{"compound": "Hf4Zr3C7 (hafnium zirconium carbide)", "space_group": "R3m", "system": "point defect v(Hf)^{0} (site 2 of 4), periodic cell with 42 atoms", "method": "r2SCAN+SOC", "density of states N(E) averaged over approximately E_F ± 0.4 eV [states/eV per atom]": 0.251}
{"compound": "In4GaP3Sb2", "space_group": "I-4m2", "system": "point defect v(Sb)^{0}, 30-atom supercell, elemental reference states", "method": "SOGGA", "remark": "doubtful: it includes the strain energy of another functional's geometry", "E_form [eV]": 1.68}
{"compound": "W-Ru-Ir compound W5RuIr4", "space_group": "P4/mmm", "system": "(101) surface plane, 10.9 Å thick", "method": "hybrid DFT (HSE06)", "remark": "doubtful: it includes the strain energy of another functional's geometry", "γ_surf [J m⁻²]": 3.65}
{"compound": "Ti4FeCoIn2", "space_group": "P-1", "method": "PET-OMat-S (machine-learned potential)", "formation enthalpy [eV per atom]": -0.26}
{"compound": "Sc4Sb2PS", "space_group": "Cmmm", "method": "hybrid DFT (HSE06)", "volume [Å³ per atom]": 21.9}
{"compound": "B2 CaHg", "method": "rev-vdW-DF2", "volume [Å³ per atom]": 26.8}
{"compound": "Fe-Pd-Cu compound Fe2Pd6Cu", "space_group": "Fmmm", "system": "(010) surface plane, 10.9 Å thick", "method": "hybrid DFT (HSE06)", "density of states N(E) averaged over approximately E_F ± 0.2 eV [states/eV per atom]": 0.309, "spin polarization near E_F [%]": -32.28, "largest single-site spin moment (m_max) [μ_B]": 3.761}
{"compound": "Ba3Zn2P4", "space_group": "C2/m", "system": "Ga substituting for Zn, 1 in 8", "method": "r2SCAN+D3(BJ)", "remark": "doubtful: it includes the strain energy of another functional's geometry", "energy of substitution [eV]": 0.26}
{"compound": "Hf-Cu compound HfCu2", "space_group": "I4/mmm", "system": "(110) surface plane, 4.6 Å thick", "method": "DFT (PBEsol)", "electron work function [eV]": 4.34}
{"compound": "Ga4AlAs2Sb3", "space_group": "Cm", "system": "neutral Al-on-Ga antisite (next to 4 Sb), 30-atom cell", "method": "HISS", "calculated maximum bandgap in the neighbourhood of the Fermi energy [eV]": 1.469, "calculated E_LUMO − E_HOMO [eV]": 1.469}
{"compound": "Hf2WIrO8 (hafnium tungsten iridium oxide)", "space_group": "Cmm2", "system": "(100) surface plane, 10.2 Å thick", "method": "DFT (PBEsol)", "remark": "doubtful: the cell isn't fully relaxed", "electron work function [eV]": 5.21}
{"compound": "gamma-MnP4", "system": "point defect Fe(Mn) (site 2 of 2), 1 in every 8 substituted", "method": "DFT (r2SCAN)", "lattice parameter a [angstrom]": 5.092, "unit-cell edge length b [angstrom]": 10.50, "lattice constant c [angstrom]": 10.91, "mean dopant-site bond length (CN = 6) [angstrom]": 2.275, "ΔV/V (per-atom volumes) [%]": 0.371}
{"compound": "face-centered cubic Pt", "system": "point defect Pb(Pt), 1 in every 27 substituted", "method": "hybrid DFT (HSE06)", "remark": "doubtful: it includes the strain energy of another functional's geometry", "energy of substitution [eV]": -0.52}
{"compound": "Cs2PSe5", "space_group": "P-1", "system": "neutral Cs vacancy (8-fold site), 32-atom cell", "method": "hybrid DFT (HSE06)", "calculated maximum bandgap in the neighbourhood of the Fermi energy [eV]": 2.386, "calculated E_LUMO − E_HOMO [eV]": 0.000}
{"compound": "Fr2KYBr6", "space_group": "Fm-3m", "system": "(110) surface, 12.4 Å film", "method": "hybrid DFT (HSE06)", "VBM depth below vacuum [eV]": 7.05}
{"compound": "Ti2CoNiSi2", "space_group": "Pmc21", "method": "DFT (r2SCAN)", "formation enthalpy [eV per atom]": -0.81}
{"compound": "Nb-Mo-Cu compound Nb6Mo5Cu", "space_group": "Immm", "method": "DFT (PBEsol)", "calculated VBM–CBM gap [eV]": 0.00}
{"compound": "Pt3Cu2In", "space_group": "Cmmm", "system": "(010) surface, 12.1 Å film", "method": "DFT (r2SCAN)", "γ_surf [J m⁻²]": 1.49}
{"compound": "Sr-Ca-Mg compound SrCa3Mg", "space_group": "Pm-3m", "system": "point defect Zn(Mg), 1 in every 6 substituted", "method": "PET-OMat-S (machine-learned potential)", "energy of substitution [eV]": -0.14}
{"compound": "ZrMoS2Te2", "space_group": "Cm", "method": "HSE06+D3(BJ)", "density of states N(E) averaged over approximately E_F ± 0.2 eV [states/eV per atom]": 0.349}
{"compound": "FeCN2", "space_group": "P6_3/mmc", "system": "(11-20) surface plane, 4.6 Å thick", "method": "DFT (r2SCAN)", "remark": "not the ground state; doubtful: the run may have ended in a false, metastable or unconverged electronic or spin state", "electron work function [eV]": 4.23}
{"compound": "Ge7S2SeTe4", "space_group": "Cm", "system": "point defect Sb(Te) (site 4 of 4), 1 in every 12 substituted", "method": "DFT (PBEsol)", "remark": "doubtful: the cells may differ in a second way, such as a distortion that only some of them made, so their differences needn't come from the stated change", "energy of substitution [eV]": 0.86}
{"compound": "Ca2Ir5B4 (calcium iridium boride)", "space_group": "Fmmm", "system": "point defect v(Ir)^{0} (site 3 of 3), 44-atom supercell, elemental reference states", "method": "OFR2", "remark": "doubtful: it includes the strain energy of another functional's geometry", "E_form [eV]": 3.01}
{"compound": "tetragonal ZrO2", "system": "point defect Re(Zr), 1 in every 16 substituted", "method": "DFT-LDA", "remark": "doubtful: it includes the strain energy of another functional's geometry", "energy of substitution [eV]": 8.30}
{"compound": "HgPb2Br4 (mercury lead bromide)", "space_group": "C2/m", "system": "(001) surface plane, 14.4 Å thick", "method": "r2SCAN+rVV10", "electron affinity χ [eV]": 4.15}
{"compound": "Ta-Pd compound Ta2Pd", "space_group": "Fmmm", "system": "(100) surface plane, 12.7 Å thick", "method": "MACE-MPA-0 (machine-learned potential)", "γ_surf [J m⁻²]": 2.36}
{"compound": "RbAgO2", "space_group": "Cmcm", "method": "HISS", "calculated VBM–CBM gap [eV]": 3.60}
{"compound": "HfSe3 (hafnium selenide)", "space_group": "P2_1/m", "method": "TM", "calculated maximum bandgap in the neighbourhood of the Fermi energy [eV]": 0.431, "calculated E_LUMO − E_HOMO [eV]": 0.431, "measured": "optical gap 1.02 eV (ZrSe3 type, diffuse reflectance spectroscopy)"}
{"compound": "1T-ZrTe2", "system": "point defect Pt(Zr), 1 in every 9 substituted", "method": "optB86b-vdW", "remark": "doubtful: it includes the strain energy of another functional's geometry", "energy of substitution [eV]": 2.65}
{"compound": "tetragonal U3Si", "system": "(101) surface plane, 9.7 Å thick", "method": "PBEsol+SOC", "electron work function [eV]": 3.68}
{"compound": "Lu2O2S", "space_group": "P-3m1", "system": "point defect O(i)^{0}, periodic cell with 30 atoms", "method": "DD-PBE0+SOC", "calculated maximum bandgap in the neighbourhood of the Fermi energy [eV]": 4.126, "calculated E_LUMO − E_HOMO [eV]": 4.126, "measured": "undoped Lu2O2S (P-3m1): band gap 4.48 eV (powder, diffuse reflectance)"}
{"compound": "Na2HgF4 (sodium mercury fluoride)", "space_group": "C2/m", "system": "(001) surface plane, 15.3 Å thick", "method": "DFT (r2SCAN)", "γ_surf [J m⁻²]": 0.29}